trigonal BaCa2O3 (P-3m1)
functional: r2SCAN, quasi-harmonic to first order
average linear CTE at 300 K (r2SCAN): 14.1 10⁻⁶/K
mean linear CTE (300–1000 K, r2SCAN): 15.2 10⁻⁶/K
r2SCAN-calculated mean Grüneisen constant at 300 K: 1.77
r2SCAN thermal pressure coefficient at 300 K: 4.01 MPa/K

orthorhombic Hf3MgN (Cmcm)
functional: r2SCAN, quasi-harmonic to first order
average linear CTE at 300 K (r2SCAN): 8.0 10⁻⁶/K
mean linear CTE (300–1000 K, r2SCAN): 8.7 10⁻⁶/K
r2SCAN-calculated mean Grüneisen constant at 300 K: 1.34
r2SCAN thermal pressure coefficient at 300 K: 2.80 MPa/K

MgGaAlO4 (P4122)
functional: r2SCAN, quasi-harmonic to first order
average linear CTE at 300 K (r2SCAN): 5.7 10⁻⁶/K
mean linear CTE (300–1000 K, r2SCAN): 7.6 10⁻⁶/K
r2SCAN-calculated mean Grüneisen constant at 300 K: 1.16
r2SCAN thermal pressure coefficient at 300 K: 3.41 MPa/K

B6As (R-3m)
functional: r2SCAN+rVV10, quasi-harmonic to first order
average linear CTE at 300 K (r2SCAN): 3.2 10⁻⁶/K
mean linear CTE (300–1000 K, r2SCAN): 5.5 10⁻⁶/K
r2SCAN-calculated mean Grüneisen constant at 300 K: 0.80
r2SCAN thermal pressure coefficient at 300 K: 1.76 MPa/K
expt.: linear thermal expansion coefficient 5.1 10⁻⁶/K (298 to 1280 K, synchrotron X-ray powder diffraction)

SrLaMgRuO6 (Pc)
functional: r2SCAN, quasi-harmonic to first order
average linear CTE at 300 K (r2SCAN): 8.1 10⁻⁶/K
mean linear CTE (300–1000 K, r2SCAN): 9.6 10⁻⁶/K
r2SCAN-calculated mean Grüneisen constant at 300 K: 1.31
r2SCAN thermal pressure coefficient at 300 K: 3.50 MPa/K